Computed values

## ordered AlSb0.5As0.5 [F-43m, No. 216]
DFT (PBEsol) results
a: 11.86 angstrom
calculated density: 3.993 g/cm^3
average nearest-neighbor distance: 2.529 angstrom

## GeBi2Te4, sheet
DFT (PBEsol) results
a: 4.286 angstrom
average nearest-neighbor distance: 3.002 angstrom
geometric thickness (center to center of the outermost atoms): 10.93 angstrom

## Sn3Cu2AuNi6 [P-3m1, No. 164], ε_biax = +2% in the (0001) plane
DFT (PBEsol) results
a: 4.295 angstrom
c-axis length: 10.26 angstrom
calculated density: 10.45 g/cm^3
average nearest-neighbor distance: 2.523 angstrom
shortest center-to-vertex distance in the Sn coordination polyhedron: 2.505 angstrom
largest Sn–ligand distance in the first coordination shell: 3.043 angstrom

## InSc4YN6 [C2/m, No. 12], ε_biax = +0.8% in the (001) plane
DFT (r2SCAN) results
a: 5.672 angstrom
unit-cell edge length b: 9.903 angstrom
c-axis length: 5.608 angstrom
calculated density: 5.230 g/cm^3
average nearest-neighbor distance: 2.251 angstrom
shortest center-to-vertex distance in the Y coordination polyhedron: 2.316 angstrom

## hexagonal iron germanide [P6/mmm, No. 191], spin-unpolarized
DFT (PBEsol) results
a: 4.944 angstrom
c-axis length: 3.880 angstrom
calculated density: 7.792 g/cm^3
average nearest-neighbor distance: 2.419 angstrom
measured: FeGe (B35 (CoSn-type) kagome, above CDW transition, P6/mmm): a = 4.983, c = 4.049 Å (single crystal, 150 K, synchrotron single-crystal XRD)

## Co2Ti3SiP2 [Cmcm, No. 63]
DFT (PBE) results
a: 3.628 angstrom
unit-cell edge length b: 9.592 angstrom
c-axis length: 12.01 angstrom

## TaRuSn2O6 [Fm-3m, No. 225]
DFT (PBEsol) results
a: 7.931 angstrom
calculated density: 8.193 g/cm^3
average nearest-neighbor distance: 2.145 angstrom

## ordered Sn1.5Ge1.5N4 [P-6, No. 174]
DFT (PBEsol) results
a: 8.412 angstrom
c-axis length: 3.243 angstrom
calculated density: 5.733 g/cm^3
average nearest-neighbor distance: 1.897 angstrom
shortest center-to-vertex distance in the N coordination polyhedron: 1.837 angstrom
largest N–ligand distance in the first coordination shell: 2.089 angstrom

## CoCu [P3m1]
DFT (PBE) results
a: 2.510 angstrom
c-axis length: 16.86 angstrom
calculated density: 8.840 g/cm^3
average nearest-neighbor distance: 2.490 angstrom
shortest center-to-vertex distance in the Cu coordination polyhedron: 2.510 angstrom
largest Cu–ligand distance in the first coordination shell: 2.591 angstrom

## ordered PbSi0.5Ge1.5 [P3m1, No. 156]
DFT (PBE) results
a: 4.333 angstrom
c-axis length: 10.82 angstrom
calculated density: 6.234 g/cm^3
average nearest-neighbor distance: 2.627 angstrom
shortest center-to-vertex distance in the Pb coordination polyhedron: 2.719 angstrom
largest Pb–ligand distance in the first coordination shell: 2.758 angstrom

## ordered CdTe0.5Se0.5 [P-4m2, No. 115]
DFT (PBE) results
a: 4.524 angstrom
c-axis length: 6.377 angstrom
calculated density: 5.489 g/cm^3
average nearest-neighbor distance: 2.738 angstrom
shortest center-to-vertex distance in the Te coordination polyhedron: 2.829 angstrom
largest Te–ligand distance in the first coordination shell: 2.829 angstrom

## Ta2AlLaS8 [Cm, No. 8], ε_biax = -3% in the (001) plane
DFT (PBE) results
a: 17.77 angstrom
unit-cell edge length b: 4.640 angstrom
c-axis length: 6.868 angstrom
calculated density: 4.637 g/cm^3
average nearest-neighbor distance: 2.331 angstrom
shortest center-to-vertex distance in the La coordination polyhedron: 2.850 angstrom

## Al2CuAgNi2 [Amm2, No. 38], ε_biax = +1.2% in the (001) plane
DFT (PBEsol) results
a: 4.073 angstrom
unit-cell edge length b: 5.265 angstrom
c-axis length: 8.500 angstrom
calculated density: 6.245 g/cm^3
average nearest-neighbor distance: 2.437 angstrom
shortest center-to-vertex distance in the Al coordination polyhedron: 2.411 angstrom

## HgZnTe2 [R3m]
DFT (PBEsol) results
a: 4.448 angstrom
c-axis length: 21.85 angstrom
calculated density: 6.937 g/cm^3
average nearest-neighbor distance: 2.681 angstrom

## SnGe2Si3N8 [C2]
DFT (PBEsol) results
a: 9.480 angstrom
unit-cell edge length b: 6.801 angstrom
c-axis length: 6.641 angstrom
calculated density: 4.961 g/cm^3
average nearest-neighbor distance: 1.772 angstrom
conventional unit-cell parameter β: 134.0 degrees

## Bi2NiCoEu [P4/nmm, No. 129]
PBE+U results
a: 4.698 angstrom
c-axis length: 10.21 angstrom

## manganese phosphorus trisulfide (MnPS3) [C2/m, No. 12], uniaxial strain ε = +1.5% along [010]
r2SCAN+rVV10 results
a: 5.998 angstrom
unit-cell edge length b: 10.60 angstrom
c-axis length: 6.749 angstrom
calculated density: 2.946 g/cm^3
average nearest-neighbor distance: 2.140 angstrom
shortest center-to-vertex distance in the S coordination polyhedron: 2.025 angstrom
measured: MnPS3 (monoclinic layered, C2/m): a = 6.077, b = 10.55, c = 6.805 Å (powder XRD, on the paper's own axes)

## Ca2LaTaN4 [I-4m2], at 6 GPa
DFT (PBEsol) results
a: 4.655 angstrom
c-axis length: 10.01 angstrom
calculated density: 6.985 g/cm^3
average nearest-neighbor distance: 2.227 angstrom
mean Ca-site bond distance (CN = 4): 2.352 angstrom

## Ge2Sc2Te5 [P-3m1, No. 164], uniaxial strain ε = -0.75% along [0001]
rev-vdW-DF2 results
a: 4.176 angstrom
c-axis length: 16.93 angstrom
calculated density: 5.672 g/cm^3
average nearest-neighbor distance: 2.915 angstrom
shortest center-to-vertex distance in the Te coordination polyhedron: 2.842 angstrom
largest Te–ligand distance in the first coordination shell: 3.062 angstrom

## GaAl2As3 [I-4m2, No. 119], ε_biax = +1% in the (110) plane
DFT-LDA results
a: 3.988 angstrom
c-axis length: 17.05 angstrom
calculated density: 4.269 g/cm^3
average nearest-neighbor distance: 2.447 angstrom
shortest center-to-vertex distance in the Al coordination polyhedron: 2.445 angstrom
largest Al–ligand distance in the first coordination shell: 2.449 angstrom

## MnP-type platinum silicide, ε_biax = -3.6% in the (001) plane
DFT (PBE) results
a: 5.455 angstrom
unit-cell edge length b: 3.495 angstrom
c-axis length: 6.222 angstrom
calculated density: 12.50 g/cm^3
average nearest-neighbor distance: 2.423 angstrom
shortest center-to-vertex distance in the Si coordination polyhedron: 2.423 angstrom
measured: PtSi (Pnma): a = 5.61, b = 3.6, c = 5.95 Å (powder, X-ray diffraction, on the paper's own axes); unstrained PtSi (MnP type, Pnma): density = 12.4 g/cm³

## MoBaS3 [P6_3/mmc, No. 194], ε_biax = -0.8% in the (11-20) plane
DFT (PBEsol) results
a: 6.610 angstrom
c-axis length: 5.710 angstrom
calculated density: 5.029 g/cm^3
average nearest-neighbor distance: 2.596 angstrom
shortest center-to-vertex distance in the S coordination polyhedron: 2.417 angstrom
largest S–ligand distance in the first coordination shell: 2.422 angstrom

## Zr3C2N [P6_322, No. 182]
DFT (PBEsol) results
a: 5.617 angstrom
c-axis length: 5.450 angstrom
calculated density: 6.950 g/cm^3
average nearest-neighbor distance: 2.311 angstrom

## Cu3ScSe3 [R-3, No. 148], under an applied pressure of 15 GPa
DFT (r2SCAN) results
a: 6.474 angstrom
c-axis length: 18.42 angstrom
calculated density: 7.039 g/cm^3
average nearest-neighbor distance: 2.384 angstrom
shortest center-to-vertex distance in the Se coordination polyhedron: 2.342 angstrom
largest Se–ligand distance in the first coordination shell: 2.632 angstrom
measured: Cu3ScSe3 (trigonal, Cu2Gd2/3Se2 type) at ambient pressure: density = 6.34 g/cm³ (X-ray)